Calculated properties

## orthorhombic ZnSnN2 (Pna21)
DFT-HSE06 results
calculated E_g (direct): 1.33 eV

## Zn₂Ti₃O₈ (P6₃mc)
DFT-HSE06 results
calculated E_g (direct): 4.20 eV
density: 4.71 g cm⁻³
signed distance to the hull of all other phases (positive above): 48 meV/atom
experiment: ZnTi1.5O4 (alloy, spinel, Fd-3m): density = 4.52 g/cm³ (X-ray density)

## CsScP₂S₇ (C2)
HSEsol results
calculated E_g (direct): 3.15 eV
calculated band gap with SOC: 3.15 eV
density: 2.67 g cm⁻³
signed distance to the hull of all other phases (positive above): -28 meV/atom

## monoclinic double perovskite strontium gadolinium tantalate
DFT-HSE06 results
calculated E_g (direct): 5.29 eV

## defect chalcopyrite zinc aluminum selenide
DFT-HSE06 results
calculated E_g (direct): 3.36 eV
experiment: band gap = 3.52 eV (13 K, optical energy gap)

## CsMo₃Cl₇ (P3̄1c)
r²SCAN+U+rVV10 results
calculated E_g (direct): 3.12 eV
calculated band gap with SOC: 3.10 eV

## MgZn2O3 (Cmc21)
r²SCAN+rVV10 results
calculated E_g (direct): 2.15 eV
experiment: MgZn2O3 (alloy, P63mc): band gap = 3.99 eV (film, optical transmission)

## perovskite neodymium manganite
r²SCAN+U results
remark: 4f levels left out
calculated E_g (direct): 0.21 eV

## MgAu₂F₈ (P2₁/c)
DFT-HSE06 results
calculated E_g (direct): 4.20 eV
calculated band gap with SOC: 4.07 eV

## Sm₂Ti₂O₅S₂ (I4/mmm)
DFT-HSE06 results
remark: 4f levels left out
calculated E_g (direct): 1.99 eV
calculated band gap with SOC: 1.90 eV
experiment: band gap = 2.0 eV (approximate value), band gap = 2.1 eV

## LuBiTe3 (R3m)
DFT-HSE06 results
calculated E_g (direct): 1.42 eV
calculated band gap with SOC: 0.08 eV

## Ba2CuO2Cl (R-3m)
DFT-HSE06 results
calculated E_g (direct): 3.89 eV
calculated band gap with SOC: 3.87 eV

## CdGeSbAs (Cc)
DFT-HSE06 results
calculated E_g (direct): 0.29 eV
calculated band gap with SOC: 0.18 eV

## Ag₂HgGeTeS₃ (Cm)
DFT-HSE06 results
calculated E_g (direct): 0.88 eV

## BaAg₂GeS₄ (I4̄2m)
r²SCAN+rVV10 results
calculated E_g (direct): 1.39 eV

## LiFePO₄ (lithium iron phosphate) (Pnma)
DFT-HSE06 results
calculated E_g (direct): 4.15 eV

## Cs₂AgNdBr₆ (Fm3̄m)
HSEsol results
remark: 4f levels left out
calculated E_g (direct): 4.72 eV

## Ca2CdSbP (Cmc21)
DFT-HSE06 results
calculated E_g (direct): 1.31 eV
calculated band gap with SOC: 0.94 eV

## GdInO3 (Ibca)
DFT-HSE06 results
calculated E_g (direct): 3.47 eV
calculated band gap with SOC: 3.45 eV

## Ca2LaAgF8 (I4/mmm)
PBE0 results
calculated E_g (direct): 6.43 eV
density: 4.46 g cm⁻³
signed distance to the hull of all other phases (positive above): 18 meV/atom

## cubic antiperovskite Mg₃SbN
DFT-HSE06 results
calculated E_g (direct): 1.56 eV
experiment: Mg3SbN (Pm-3m): smallest direct gap = 1.3 eV (film, 295 K, optical absorption onset)

## HoScO₃ (holmium scandate) (Pnma)
DFT-HSE06 results
remark: 4f levels left out
calculated E_g (direct): 6.40 eV
calculated band gap with SOC: 6.40 eV
experiment: HoScO3 (Pnma): band gap = 5.95 eV (film, ellipsometry), optical gap = 5.95 eV (extrapolated as a direct gap, at an unstated temperature, by spectroscopic ellipsometry, on a film)

## Li2MgGeO4 (Pc)
DFT-HSE06 results
calculated E_g (direct): 5.87 eV
calculated band gap with SOC: 5.87 eV
experiment: Li2MgGeO4 (orthorhombic Pmn2_1, Pmn21): band gap = 5.47 eV (powder, 300 K, diffuse reflectance spectroscopy)

## Sr₇Pa₄TiF₄₄ (P1)
DFT-HSE06 results
calculated E_g (direct): 2.95 eV

## rhombohedral germanium telluride
r²SCAN+rVV10 results
calculated E_g (direct): 0.74 eV

## Cs2S2O6 (P63mc)
DFT-HSE06 results
calculated E_g (direct): 6.95 eV

## Bi₂TeS₂ (R3m)
DFT-HSE06 results
calculated E_g (direct): 0.96 eV

## Al10Ge2O19 (Cmc21)
DFT-HSE06 results
calculated E_g (direct): 4.25 eV
calculated band gap with SOC: 4.20 eV
density: 3.45 g cm⁻³
signed distance to the hull of all other phases (positive above): 54 meV/atom

## ordered Mg₀.₇₅Zn₀.₂₅Te (I4̄2m)
r²SCAN+rVV10 results
calculated E_g (direct): 2.68 eV

## Ge₂Te₃ (C2/m)
DFT-HSE06 results
calculated E_g (direct): 1.32 eV

## Bi₂Sn₃Te₆ (R3̄m)
HSE06+D3 results
calculated E_g (direct): 0.36 eV
calculated band gap with SOC: 0.00 eV
density: 7.45 g cm⁻³
signed distance to the hull of all other phases (positive above): 0 meV/atom

## Sr2OTe (P4/nmm)
DFT-HSE06 results
calculated E_g (direct): 2.80 eV